GW (G0W0@LDA) gives Cu4OS [P-43m] (+2% uniaxial strain along [111]) a calculated smallest direct gap of 1.722 eV.
LDA+U gives titanium(IV) oxide [P3₂21] (on the lattice of SnO2) (remark: doubtful) a hole mass (harmonic mean over directions) of 2.165 m_e. Measurements on unstrained TiO2 (anatase, I41/amd) find a hole mass of 0.8 m_e.
DFT (PBE) gives ordered W₁.₅Mo₁.₅BP [Amm2] a volume of 13.0 Å³ per atom.
DFT (r2SCAN) predicts that Pb3HfSn2O9 [Cmmm] (remark: doubtful) has a hole mass (harmonic mean over directions) of 1.759 m_e.
DFT (r2SCAN) gives TlLuSSe [R3m] an electron effective mass of 0.87 electron masses.
SevenNet-l3i5 (machine-learned potential) predicts that Sn₂Ge₃Si₇ [Cm] has a volume of 23.4 Å³ per atom.
DFT (PBE) predicts that SnPdAg₂ [Pm] (-3% uniaxial strain along [001], other dimensions held) has a density of states within about 0.2 eV of the Fermi level of 0.373 states/eV per atom, an energy relative to the unstrained cell of 7.589 meV/atom and a uniaxial stress, positive in tension of -4.655 GPa.
WC predicts that PdNi₃Mn₄ [Im3̄m] (remark: doubtful: it includes the strain energy of another functional's geometry) has a formation energy of 0.02 eV per atom.
MS2 predicts that AuCuAg [I4mm] (remark: doubtful: it includes the strain energy of another functional's geometry) has a formation energy of 0.00 eV per atom.
PBE+D3(BJ) predicts that ordered W₀.₅Mo₀.₅SSe [P3m1] (-0.5% biaxial strain in the (0001) plane) has a calculated smallest direct gap of 1.498 eV. In experiments on W0.5Mo0.5SSe (alloy, P63/mmc), the optical gap is 1.74 eV (nanostructure, UV-Vis absorbance).
DFT (PBEsol) predicts that Nb4VC2N3 [Cm] has a volume of 10.4 Å³ per atom.
PBEsol+U gives CuAgNaF₄ [Pc] (+2.25% shear strain between [010] and [001]) (remark: doubtful) a hole mass (harmonic mean over directions) of 4.956 m_e.
DFT (r2SCAN) predicts that Heusler GaPd₂Li has a density of states within about 0.2 eV of the Fermi level of 0.422 states/eV per atom and a mean Fermi velocity of 6.703 10⁵ m/s.
HSE06@PBE gives ordered In₀.₅Ga₀.₅N [P3m1] (-4.5% uniaxial strain along [1-100], other dimensions held) a calculated smallest direct gap of 1.153 eV. As measured, In0.5Ga0.5N (alloy, wurtzite, P63mc) has a band gap of 1.75 eV (film, 295 K, optical absorption).
DFT (PBEsol) predicts that Ti4Co7Ge6 [Im-3m] has a volume of 12.8 Å³ per atom.
GW (G0W0@LDA) gives Al₂GaAs₃ [P3m1] a calculated band gap of 1.63 eV.
DFT (PBE) predicts that Ba2LaCu3O7 [Pmmm] (+1.5% biaxial strain in the (001) plane) has a volume of 14.5 Å³ per atom.
SevenNet-0 (machine-learned potential) predicts that Sr2TiNbO6 [I4/m] has a volume of 12.9 Å³ per atom.
DFT (PBE) gives Cu3Au-type Pt₃V (-1.5% biaxial strain in the (111) plane, other dimensions held) (remark: doubtful) a mean Fermi velocity of 2.625 10⁵ m/s.
DFT (PBEsol) gives ordered Hf₂.₅Ti₀.₅CN₂ [P3̄m1] a lattice constant a of 3.175 Å, a lattice constant c of 15.50 Å, a density of 12.52 g/cm³ and a mean distance to the nearest neighbour of 2.229 Å.
PET-OMat-S (machine-learned potential) predicts that BaGe4 [I4/mmm] has a volume of 25.2 Å³ per atom.
DFT (PBEsol) predicts that SnHfSr₃O₇ [I4mm] (+1.5% biaxial strain in the (001) plane) has a lattice constant a of 4.145 Å, a lattice constant c of 20.47 Å, a density of 6.348 g/cm³, a mean distance to the nearest neighbour of 2.170 Å, a shortest distance from Sr to its first shell of neighbours of 2.367 Å and a longest distance from Sr to its first shell of neighbours of 2.931 Å.
DFT (PBEsol) gives Zn₄CdMgO₆ [Cm] (+1.8% shear strain between [001] and [010]) a mean distance to the nearest neighbour of 1.981 Å, a shortest distance from Zn to its first shell of neighbours of 1.937 Å and a longest distance from Zn to its first shell of neighbours of 1.996 Å.
DFT (PBEsol) gives rocksalt indium monoantimonide [Fm3̄m] (+1.5% biaxial strain in the (001) plane, other dimensions held) (remark: without LO-TO splitting) a highest zone-center phonon of 112 cm⁻¹. As measured, unstrained InSb (zinc blende, F-43m) has a highest zone-centre phonon of 180 cm⁻¹ (Raman spectroscopy).